Simulation summary

In experiments on unstrained KHAs2O6 (P21/c), the volume is 13.29 Å³/atom (293 K, diffraction). At the PBE level, monoclinic KHAs$_{2}$O$_{6}$ [P2$_{1}$/c] (+2.4% biaxial strain in the (100) plane) shows a mean atomic volume of 14.6 Å^3/atom.

At the PET-MAD-S 1.6 (machine-learned potential) level, rhombohedral BaPb$_{3}$ [R$\bar{3}$m] (+2% uniaxial strain along [0001]) shows a mean atomic volume of 34.7 Å^3/atom.